compound, symmetry, system, measured, method, remark, result
ordered In0.5Al0.5P, No. 160, +3% (11-20) biaxial strain, -, DFT (r2SCAN), -, static dielectric constant 11.4
Zn5S2Se2Te, No. 44, -, -, PET-MAD-S 1.6 (machine-learned potential), -, shear modulus (Hill average) 30.48 GPa; Young's modulus (Hill average) 78.70 GPa; Poisson's ratio (Hill average) 0.291; longitudinal speed of sound in a polycrystal 4.552 km/s; transverse speed of sound in a polycrystal 2.471 km/s; elastic Debye temperature 290.7 K
scheelite-type PbWO4, I41/a, -, band gap = 4.7 eV (thermoluminescence and photocurrent), DFT (LDA), -, computed smallest direct gap 3.451 eV
alpha-V2O5, Pmmn, +2.25% shear strain between [010] and [100], "unstrained V2O5 (Pmmn): smallest direct gap = 2.3 eV (powder, diffuse reflectance)", hybrid DFT (HSE06), -, computed smallest direct gap 3.742 eV
AgSnSb, No. 216, +0.75% uniaxial deformation along [001], -, HISS+SOC, -, computed band gap 0.00 eV
V2CGe, R3m, -, "V2CGe (MAX phase, P63/mmc): bulk modulus = 165 GPa", DFT-PBEsol, -, bulk modulus 203 GPa
lithium thioindate, No. 166, -, -, DFT-PBEsol, -, electron effective mass 0.46 m_e
BaMgAg, P4/nmm, -, -, hybrid DFT (HSE06), -, formation energy -0.19 eV/atom
FeIr2Al3, No. 123, -, -, MACE-MPA-0 (machine-learned potential), -, elastic constant C44 133.3 GPa; Poisson's ratio (Hill average) 0.270; longitudinal speed of sound in a polycrystal 5.982 km/s; transverse speed of sound in a polycrystal 3.358 km/s; elastic Debye temperature 473.6 K
Cd2Zn3S2Te3, R3m, +0.8% biaxial strain in the (0001) plane, -, PET-OMat-S+D3(BJ) (machine-learned potential), -, volume 27.2 Å³/atom
P2Te, No. 11, -, -, r2SCAN+rVV10, -, density of states within about 0.2 eV of the Fermi level 0.041 states/eV per atom
lead metastannate, No. 63, -, -, SevenNet-0 (machine-learned potential), without LO-TO splitting, highest zone-center phonon 562 cm-1
InAl2As3, No. 119, with the lattice vectors of InAl2P3, -, DFT (r2SCAN), -, mean distance to the nearest neighbour 2.404 Å; mean distance from the As site to its 4 nearest neighbours 2.432 Å
Ta4CoSi, No. 97, +0.8% uniaxial deformation along [110], -, HSE03+SOC, -, volume 15.7 Å³/atom
NiAu2Sn2, P-6m2, -, -, hybrid DFT (HSE06), without LO-TO splitting, highest zone-center phonon 186 cm-1
PbSn4SeTe4, No. 139, -, -, DFT (r2SCAN), without LO-TO splitting, highest zone-center phonon 120 cm-1